DFT results

r2SCAN gives the (11-20) surface plane of BiKSeTe in #160 (d_slab = 10.9 Å) an electron affinity of 3.2 eV.
TASK gives Ag3TeSeS2F in #8 a hole mass (harmonic mean over directions) of 0.841 m_e and a median energy of the optical transitions of 5.402 eV.
OFR2 predicts that CdAl7Cu4Co2Ru2 in #44 (dopant pair: middle) has a density of states within about 0.4 eV of the Fermi level of 0.330 states/eV per atom.
r2SCAN gives a two-dimensional structure of ZnSnSSe a lattice constant a of 3.877 Å and a height between the outermost atoms of 4.898 Å.
MACE-MPA-0 (machine-learned potential) predicts that the (001) surface plane of Al4CrHf in #51 (d_slab = 13.1 Å) has a surface energy of 1.2 J/m².
PBEsol gives a Sb dopant on a Bi site (Sb_Bi) in BiCoAsO5 in #2 (site fraction 1/4) a net spin moment of the cell of 12 μB and a largest spin moment on one atom of 2.507 μB.
PBEsol gives the (100) surface plane of MnK2I5 in #107 (d_slab = 12.5 Å) a net moment of 0.5 μB per atom.
HISS predicts that the (110) surface plane of vacancy-ordered double perovskite PdRb2Br6 (d_slab = 3.6 Å) has an ionization potential of 7.6 eV.
HSE06 gives a Zn dopant on a Ga site (Zn_Ga) (site 6 of 8) in Ga8P7As in #156 (site fraction 1/24) (remark: doubtful: it includes the strain energy of another functional's geometry) a substitution energy of 1.1 eV.
PBEsol predicts that the (100) surface plane of Fe2P in #62 (d_slab = 11.0 Å) has a work function of 4.2 eV.
HSE06 gives Te substituting for Sb (site 4 of 4) in In5Al3As4Sb4 in R3m (1 in 12) a theoretical gap between filled and empty levels of 0.000 eV.
HSE06 predicts that the (100) surface of Ga2STe2 in Imm2 (8.2 Å film) has a theoretical band gap of 2.3 eV.
rSCAN gives SnW3 in #223 (remark: doubtful: it includes the strain energy of another functional's geometry) an energy of formation of 0.4 eV per atom.
PBEsol gives La substituting for Ca in CaIn2Ge2 in P-3m1 (1 in 6) a density of states within about 0.4 eV of the Fermi level of 0.228 states/eV per atom.
r2SCAN predicts that the (110) surface plane of MoW4Nb5 in #123 (d_slab = 9.1 Å) has a surface energy of 2.8 J/m².
HSE06 gives an Ag dopant on a Ti site (Ag_Ti) in δ′-Ti2N (site fraction 1/20) a substitution energy of 4.0 eV.
PBEsol predicts that the (010) surface plane of GaInB2As4 in #1 (d_slab = 3.7 Å) has an electron affinity of 4.0 eV.
MGGAC gives the (100) surface plane of CdMgSSe in #31 (d_slab = 8.3 Å) an ionization potential of 6.7 eV.
PBEsol gives RbFeO6I in P312 a lowest optical phonon at the zone centre (negative if imaginary) of 68.56 cm⁻¹.
r2SCAN predicts that CSi2Ge in #31 has a density of 3.802 g/cm³, a mean distance to the nearest neighbour of 1.955 Å, a lattice constant a of 3.455 Å, a lattice constant b of 5.026 Å, a lattice constant c of 7.085 Å and a mean distance from Si to its nearest neighbour of 1.951 Å.
TM predicts that the (11-20) surface of InGa2AlO6 in R-3 (7.8 Å film) has an ionization potential of 7.3 eV.
PBEsol+DMFT predicts that Pb substituting for Bi in MnBiSe2I in C2/m (1 in 6) (remark: not the ground state) has a largest lasting moment of a d shell in the paramagnet of 4.816 μB and a largest instantaneous moment of a d shell of 4.836 μB.
As measured, ZnSrO2 (Pnma) has a band gap of 3.95 eV (nanostructure, optical absorption edge). HSE06 gives the (010) surface plane of ZnSrO2 in #62 (d_slab = 6.6 Å) a theoretical band gap of 3.1 eV.
r2SCAN gives a Na dopant on a Pd site (Na_Pd) (site 1 of 3) in vysotskite (PdS) in #84 (x_Na = 12.5%) a theoretical gap between filled and empty levels of 0.000 eV.
MS1 predicts that Y substituting for Pu in PuH3 in P63/mmc (1 in 6) (remark: not the ground state) has a density of states within about 0.4 eV of the Fermi level of 0.941 states/eV per atom, a spin polarisation near the Fermi level of 97.46 %, a net spin moment of the cell of 24.94 μB and a largest spin moment on one atom of 4.891 μB.
PBEsol gives Pb2Bi3LaSn2O12 in #146 a volume of 16 Å³ per atom.
LDA+U predicts that TiScO in #129 has a density of states within about 0.2 eV of the Fermi level of 0.713 states/eV per atom.
r2SCAN predicts that the neutral Ag vacancy (V_Ag) (site 5 of 7) in Al3Ag7 in #1 (30-atom supercell) has a density of states within about 0.4 eV of the Fermi level of 0.271 states/eV per atom.
HSEsol gives MoNb2Se2Te4 in #156 a density of states within about 0.4 eV of the Fermi level of 0.487 states/eV per atom.
r2SCAN predicts that Zn7AuY2 in #21 (remark: doubtful: the k-mesh, or the interpolation on it, may be too coarse) has a lattice constant a of 5.850 Å, a lattice constant b of 5.876 Å and a lattice constant c of 10.49 Å.
r2SCAN gives Nb substituting for V in VW2Si6 in I4/mmm (1 in 4) a density of states within about 0.4 eV of the Fermi level of 0.231 states/eV per atom.
r2SCAN+SOC gives the (001) surface plane of PbSr2 in #62 (d_slab = 5.0 Å) an ionization potential of 2.2 eV.